First-principles data

crystal  symmetry  system  functional  remark  electron affinity [eV]  expt.
molybdic anhydride-II  -  2D sheet, 3 monolayers  vdW-DF-C09  -  6.36  MoO3 (Pnma): electron affinity = 6.4 eV
PbCdSeTe  R3m  (11-20) surface, 4.3 Å film  r²SCAN+rVV10  -  3.44  -
(010) GeSi2N4 surface  P2_1/m  t_film = 7.4 Å  DFT-LDA  -  5.03  -
cuprite (red copper oxide)  -  (111) face, t_film = 5.0 Å  HSE03  -  4.19  Cu2O (cuprite, Pn-3m): electron affinity = 3.2 eV
1T-stannic selenide  -  2D sheet, 3 monolayers  PBEsol+D3(BJ)+SOC  -  5.32  SnSe2 (P-3m1): electron affinity = 5.18 eV (n-type)
ordered InSe0.5S0.5  -  2D sheet  vdW-DF-cx  doubtful  4.38  -
alpha-PbF2  Pnma  (010) surface, 7.7 Å film  HSE06@PBE  -  1.94  -
HfSnO4  P21/c  (001) surface, 5.3 Å film  r²SCAN  -  4.03  -
BiSbTe3  P2/m  sheet, 2 layers  HSE06@PBE  -  4.17  -
niobium oxydiiodide (NbOI2)  C2  2D sheet, 1L  HSE06@PBE  -  3.86  -
(0001) ScInO3 surface  R-3  t_film = 18.9 Å  RPBE  -  2.64  -
K2Zn6O7  P42/mnm  (100) surface, 10.8 Å film  PBEsol+D3  -  3.94  -
GeCrTe3  R-3  2D sheet, 2 monolayers  r²SCAN+D3(BJ)  -  4.55  -
(0001) beta-tritin tetranitride surface  -  t_film = 8.6 Å  GGA-PBEsol  -  5.75  -
zinc-blende CdS  F-43m  (110) surface, 10.3 Å film  HSE06@PBE  -  4.12  CdS (P63mc): electron affinity = 4.5 eV (approximate value)
(001) rock-salt magnesium selenide surface  -  t_film = 13.6 Å  HSE06@PBE  -  3.14  -